FeNiAl2 (space group P4/mmm)
functional: r2SCAN-L
formation energy: -0.5 eV/atom
expt.: AlFe0.5Ni0.5 (alloy, Pm-3m): formation enthalpy = -89 kJ/mol, or -0.4612 eV/atom (high-temperature direct synthesis calorimetry)

MnIr2 (space group C2/m)
functional: MACE-MPA-0 (machine-learned potential)
remark: not the ground state
formation energy: -0.1 eV/atom

Pb7S3SeTe3 (space group R3m)
functional: BEEF-vdW
remark: doubtful: it includes the strain energy of another functional's geometry
formation energy: -0.5 eV/atom

Li5Al2 (space group C2/c)
functional: PBEsol
formation energy: -0.1 eV/atom

CsMg2Pb2As3 (space group Pmmm)
functional: HSE06
remark: doubtful: it includes the strain energy of another functional's geometry
formation energy: -0.3 eV/atom

Cs3ScF6 (space group Fm-3m)
functional: WC
formation energy: -3.5 eV/atom

InB5N4P2 (space group P-6m2)
functional: r2SCAN+rVV10
formation energy: 0.6 eV/atom

BaCuTeO6 (space group P-31m)
functional: MACE-MPA-0 (machine-learned potential)
formation energy: -1.2 eV/atom